In experiments on unstrained TeO3 (VF3-type rhombohedral (phase I, beta-TeO3), R-3c), the band gap is 3.25 eV (powder). When tellurium(VI) oxide in R-3c, no. 167 (under biaxial strain of +0.8% in the (10-10) plane) is calculated with DFT-LDA, the calculated band-gap energy is 1.35 eV.
We ran r2SCAN meta-GGA on ordered Ba0.5Ca0.5AgTeF in P4mm, no. 99 (pressurized to 3 GPa) and found that its unit-cell parameter a is 4.283 Å, its unit-cell edge length c is 9.530 Å, its ρ_calc is 6.520 g cm⁻³, its average nearest-neighbor distance is 2.659 Å, its shortest F nearest-neighbour distance is 2.406 Å and its distance from F to its farthest first-shell neighbor is 2.631 Å.